## Al2Dy3 (P42/mnm), non-spin-polarized
PBE results
crystallographic density Dx: 6.99 g cm⁻³
DOS at the Fermi level: 1.03 per eV per atom
experiment: Al2Dy3 (phase not stated): density 7.135 g/cm³ (X-ray density)

## BaPbC2N4 (R-3m)
r2SCAN results
magnetization M: 0.00 μ_B/atom

## Si2O3(OH)2·2H2O (Pna21)
r2SCAN+rVV10 results
volume per atom: 11.7 Å^3/atom

## Ta3GdGe (Pmmn)
r2SCAN results
ΔHf: -0.35 eV/atom

## LiCuCo4O8 (F-43m)
r2SCAN results
maximum local magnetic moment: 0.54 Bohr magnetons
μ0M: 0.18 T
absolute spin polarisation at the Fermi level: 100 %

## Ni3Rb2S4 (Fmmm)
HSE06 results
calculated lowest direct bandgap: 2.61 eV

## HB3O5 (P21)
G0W0@r2SCAN results
smallest direct bandgap in single-shot GW (G₀W₀) with spin–orbit effects: 11.74 eV
calculated energy difference between the lowest direct and fundamental quasiparticle gaps (G₀W₀ including spin–orbit coupling): 0.34 eV

## NiNbB2 (Pnma), non-spin-polarized
PBE results
ΔHf: -0.33 eV/atom

## spinel ZnGa2O4 (Fd-3m)
r2SCANh results
calculated band gap: 4.22 eV

## Mo2CrO6 (P21/c)
PBE results
maximum local magnetic moment: 2.22 Bohr magnetons
μ0M: 0.30 T
absolute spin polarisation at the Fermi level: 13 %
energetic preference for ferromagnetism over the lowest-lying alternative ordering: 9 meV per magnetic atom

## LiFeSi2O6 (C2/c)
r2SCAN results
crystallographic density Dx: 3.40 g cm⁻³
energy relative to competing phases: 10 meV/atom
cohesive energy: 5.86 eV/atom

## HgAg2Cl6 (I41/amd)
r2SCAN+rVV10 results
crystallographic density Dx: 3.71 g cm⁻³
cohesive energy: 2.21 eV/atom
DOS at the Fermi level: 0.287 per eV per atom

## GaLi5Se4 (I-42m)
HSE06 results
volume per atom: 20.2 Å^3/atom

## FeTlS2 (Ima2)
r2SCAN results
volume per atom: 24.7 Å^3/atom
experiment: FeTlS2 (C2/m): volume 23.69 Å³/atom (diffraction)

## NaLiCO3 (P-6)
HSE06 results
calculated lowest direct bandgap: 6.47 eV
crystallographic density Dx: 2.28 g cm⁻³
energy relative to competing phases: -7 meV/atom

## half-Heusler NiMnSb (F-43m)
r2SCAN results
maximum local magnetic moment: 3.88 Bohr magnetons
μ0M: 0.93 T
absolute spin polarisation at the Fermi level: 56 %
energetic preference for ferromagnetism over the lowest-lying alternative ordering: 162 meV per magnetic atom
experiment: ordered moment 3.85 μB (half-Heusler, for Mn, spin moment only, XMCD sum rules), saturation magnetisation 0.84 T (cubic, 298 K)

## CsFeOS (Ima2)
r2SCAN results
crystallographic density Dx: 4.25 g cm⁻³
energy relative to competing phases: -1 meV/atom
cohesive energy: 4.23 eV/atom

## alpha-Bi2O3 (P21/c)
PBE results
magnetization M: 0.00 μ_B/atom

## MnCs5OS3 (P-1)
PBE results
volume per atom: 37.5 Å^3/atom

## Cs2WZn2As4 (P42/mcm)
r2SCAN+rVV10 results
crystallographic density Dx: 5.83 g cm⁻³
cohesive energy: 3.28 eV/atom

## LaPdTl (P-62m)
r2SCAN results
volume per atom: 24.6 Å^3/atom
experiment: volume 24.02 Å³/atom (diffraction)

## AlLiSiO4 (Pc)
HSE06 results
ΔHf: -2.90 eV/atom
experiment: AlLiSiO4 (eucryptite): formation enthalpy -507.1 kcal/mol (298 K)

## LaCN2I (P21/m), compare: mixture
RPBE against the same mixture results
energy above the competing-phase mixture (RPBE): 20 meV/atom

## IrSbAs (P21/c)
r2SCAN results
calculated lowest direct bandgap: 0.73 eV

## Cr2KOF5 (P4/mmm)
r2SCAN+U results
maximum local magnetic moment: 2.30 Bohr magnetons
μ0M: 0.00 T
energetic preference for ferromagnetism over the lowest-lying alternative ordering: -98 meV per magnetic atom

## MnCrGeC (P63mc)
PBE results
magnetization M: 0.26 μ_B/atom

## RuCrSr2O6 (P63mc)
r2SCAN results
volume per atom: 12.3 Å^3/atom

## Ni2BeF9 (P1)
r2SCAN+U results
remark: the magnetic order is undecided
magnetization M: 0.08 μ_B/atom

## Eu2BeSi3 (P6/mmm)
r2SCAN results
calculated band gap: 0.00 eV

## ReAgBa2O6 (C2/m)
r2SCAN results
crystallographic density Dx: 7.34 g cm⁻³
cohesive energy: 5.36 eV/atom

## RbNaLi3Br5 (P21)
PBE results
calculated lowest direct bandgap: 4.36 eV

## InRhHo (P-62m)
r2SCAN results
remark: 4f moments left out
magnetization M: 0.00 μ_B/atom